Calculated properties

| compound | space group | method | heat of formation [eV atom⁻¹] | experiment |
|---|---|---|---|---|
| Pb2Cd(BO3)2 | P-3 | vdW-DF3-opt2 | -1.84 | - |
| TlTaF6 | R-3 | r²SCAN | -3.21 | - |
| tetragonal scandium monosilicide | I4₁/amd | r²SCAN | -0.84 | - |
| orthorhombic dicalcium silicide | Pnma | r²SCAN+rVV10 | -0.56 | formation enthalpy -168 kJ/mol (powder, 298 K, Knudsen effusion mass spectrometry and microbalance) |
| trigonal Li₂TiS₂ | P3̄m1 | r²SCAN | -1.42 | - |
| rhombohedral Bi₂HgTiO₆ | R3 | r²SCAN+rVV10 | -1.75 | - |
| InAsO4 | I41/a | r²SCAN+rVV10 | -1.65 | InAsO4 (phase not stated): formation enthalpy -233.8 kcal/mol (298 K) |
| tetragonal Th₂UPt₇ | I4/mmm | r²SCAN | -1.14 | - |